First-principles data

- Mg2HfPt3 (P-3m1): GGA-PBEsol lowest zone-center optical phonon frequency (negative if imaginary) 17.80 cm-1
- tetragonal Ti₅CuAl₄ (P4/mmm): PET-OMat-S (machine-learned potential) C44 99.19 GPa, ν_VRH 0.287, isotropic aggregate VP 6.544 km s⁻¹, polycrystalline transverse sound velocity 3.574 km s⁻¹, Debye temperature (elastic) 472.5 K
- rhombohedral CsZnCdBO₃Cl₂ (R3): r2SCANh atomic volume 25 Å³ per atom
- tetragonal PdAu₂In (I4̄m2), substitutional Zn impurity at the In site, sublattice concentration 1/8: r2SCAN+SOC substitution energy 0.2 eV
- monoclinic V₅Au (P2/m): r²SCAN DOS within ~0.4 eV of EF 0.966 states/eV per atom, G_VRH 74.29 GPa, isotropic Young's modulus in the Voigt–Reuss–Hill (VRH) scheme 198.1 GPa, ν_VRH 0.333, isotropic aggregate VP 5.731 km s⁻¹, polycrystalline transverse sound velocity 2.866 km s⁻¹
- monoclinic PtPdZn₄ (C2/m), (100) face, 16.2 Å thick layer: HISS (remark: doubtful: it includes the strain energy of another functional's geometry) surface energy γ 1.0 J/m²
- tetragonal ordered SrRhGe₀.₅Si₀.₅ (P4mm), neutral Rh vacancy, relative to the pure elements, supercell of 24 atoms: GGA-PBEsol formation enthalpy 2.5 eV
- CsLiSeO4 (F-43m), (110) surface, 14.4 Å film: HSE calculated bandgap 5.6 eV
- rhombohedral Pt₄Ag (R3̄m), neutral Pt vacancy (next to 3 Ag and 9 Pt), 35-atom cell, Ag-rich growth conditions: GGA-PBEsol formation enthalpy 1.3 eV
- cubic BaTaO₃ (Pm3̄m): r²SCAN DOS within ~0.4 eV of EF 0.236 states/eV per atom, G_VRH 99.78 GPa, isotropic Young's modulus in the Voigt–Reuss–Hill (VRH) scheme 255.9 GPa, C11 374.0 GPa, C12 107.0 GPa, C44 82.00 GPa
- CaYC4 (P4/nmm): GGA-PBEsol DOS within ~0.4 eV of EF 0.186 states/eV per atom
- Zr3Co2Au (P4/mmm): HSE (remark: doubtful: the cells may be in different spin or electronic states, so their differences needn't come from the stated change) DOS within ~0.4 eV of EF 0.537 states/eV per atom
- β-InSe (P63/mmc), W substituting for In, 1 in 16: B1WC (remark: doubtful) calculated maximum gap around the Fermi energy 0.346 eV, calculated energy separation between the highest filled and lowest empty states 0.000 eV, total magnetization of the cell 0.499 Bohr magnetons, largest on-site spin moment 0.395 Bohr magnetons [experiment: undoped InSe (P63/mmc): band gap = 1.34 eV (single crystal, 17 K, optical absorption edge)]
- CaAuIn (Pnma), (100) surface, 10.9 Å film: WC work function φ 2.1 eV
- Ni5Al (Cmmm): PBEsol+DMFT largest long-lived d-shell local moment in the paramagnetic state 0.189 Bohr magnetons, maximum instantaneous local moment of a d shell 1.020 Bohr magnetons
- hexagonal Ir₃Co (P6̄m2), substitutional Al impurity at the Co site, sublattice concentration 1/9: GGA-PBEsol substitution energy -1.5 eV
- orthorhombic Rb₂Ni₃S₄ (Fmmm), (110) face, 10.0 Å thick layer: MACE-MPA-0 (machine-learned potential) surface energy γ 0.7 J/m²
- monoclinic WCu₄ (Pm), neutral Cu antisite on the W site (14-fold site), 30-atom supercell: HSEsol DOS within ~0.4 eV of EF 0.402 states/eV per atom
- orthorhombic V₂Co₃Pt (Cmmm): GGA-PBEsol (remark: doubtful: it relaxed to a cell whose proportions differ from the given one's by over 8%) atomic volume 12 Å³ per atom
- rhombohedral SrB₂PtO₆ (R3̄), substitutional Al impurity at the B site, sublattice concentration 1/8: r²SCAN substitution energy -0.4 eV
- monoclinic In₃Al₃N₅P (Cm), neutral N vacancy (site 1 of 5), relative to the pure elements, supercell of 36 atoms: HSE (remark: doubtful: it includes the strain energy of another functional's geometry) formation enthalpy 2.7 eV
- orthorhombic distrontium cuprate (Immm), substitutional Ga impurity at the Cu site, sublattice concentration 1/5: PET-OMAD-S (machine-learned potential) substitution energy -1.3 eV
- orthorhombic TiIn₂ (Cmmm): HSEsol+SOC DOS within ~0.2 eV of EF 0.367 states/eV per atom
- hexagonal ScAgGa (P6₃/mmc), (112̄0) face, 4.4 Å thick layer: HSE (remark: doubtful) work function φ 4.0 eV